{"formula": "Ta3NbSn2S12", "sg": "P1", "xc": "DFT (PBEsol)", "formation energy per atom [eV/atom]": -0.72}
{"formula": "ScPt6Ag", "sg": "P4/mmm", "xc": "HSE06 hybrid DFT", "lowest ω_opt(Γ) (< 0 if imaginary) [cm^-1]": 77.98}
{"formula": "AlB3NP3", "sg": "Pm", "xc": "MACE-MPA-0 (machine-learned potential)", "formation energy per atom [eV/atom]": -0.24}
{"formula": "BiNbO4", "sg": "Cmc21", "case": "+1.5% biaxial strain in the (001) plane", "xc": "HSE06 hybrid DFT", "computed E_g (direct) [eV]": 3.981, "elastic strain energy [meV/atom]": 4.463, "mean biaxial stress (tension positive) [GPa]": 3.811, "experimental value": "unstrained BiNbO4 (P-1): band gap = 3.36 eV (powder, diffuse reflectance)"}
{"formula": "Mg2NiAl", "sg": "P63/mmc", "case": "uniaxial strain ε = +0.75% along [1-100]", "xc": "r2SCAN meta-GGA", "electronic DOS in a window of about ±0.2 eV centered on the Fermi energy [states/eV per atom]": 0.333, "elastic strain energy [meV/atom]": 0.317, "uniaxial stress (tension positive) [GPa]": 0.755}
{"formula": "Pb3ZrTiSnO9", "sg": "Cm", "case": "biaxial ε_∥ = -0.5%, (010) plane", "xc": "r2SCAN meta-GGA", "computed energy gap [eV]": 3.06}
{"formula": "Rb2InAsBr6", "sg": "R-3", "xc": "r2SCAN meta-GGA", "V/N [A^3/atom]": 35.5}
{"formula": "C10H8Br2Fe", "sg": "P21", "case": "at 4 GPa", "xc": "PET-OMat-S+D3(BJ) (machine-learned potential)", "remark": "without LO-TO splitting", "maximum zone-center phonon frequency (no LO-TO splitting) [cm^-1]": 3232, "experimental value": "C10H8Br2Fe (P21) at ambient pressure: highest zone-centre phonon = 3110 cm⁻¹ (powder, 295 K, FTIR in KBr pellet)"}
{"formula": "Ca3Sc2O6", "sg": "I4/mmm", "xc": "DFT-LDA", "remark": "doubtful: it includes the strain energy of another functional's geometry", "formation energy per atom [eV/atom]": -3.44}
{"formula": "SrSn2", "sg": "C2/m", "xc": "r2SCAN meta-GGA", "V/N [A^3/atom]": 33.2}
{"formula": "lutetium sesquisulfide (Lu2S3)", "sg": "R-3m", "case": "biaxial ε_∥ = -1%, (0001) plane", "xc": "HSE06+D3", "out-of-plane strain normal to (0001) [%]": 0.452}
{"formula": "C4H12Al2B12Cl12", "sg": "P21/c", "xc": "HSE06+D3", "computed energy gap [eV]": 4.51}
{"formula": "Sn3Zn2SeTe4", "sg": "R3m", "xc": "HSE06 hybrid DFT", "computed energy gap [eV]": 0.00}
{"formula": "AZTS (Ag2ZnSnS4)", "sg": "P-42c", "xc": "r2SCAN meta-GGA", "formation energy per atom [eV/atom]": -0.49}
{"formula": "barium magnesium tantalum oxide (Ba3MgTa2O9)", "sg": "P-3m1", "case": "at 9 GPa", "xc": "HLE17", "remark": "doubtful", "direction-averaged hole mass m_h (harmonic mean) [m0]": 1.473}
{"formula": "CN6O", "sg": "Pnma", "case": "at 4 GPa", "xc": "rev-vdW-DF2", "median optical transition energy [eV]": 6.042}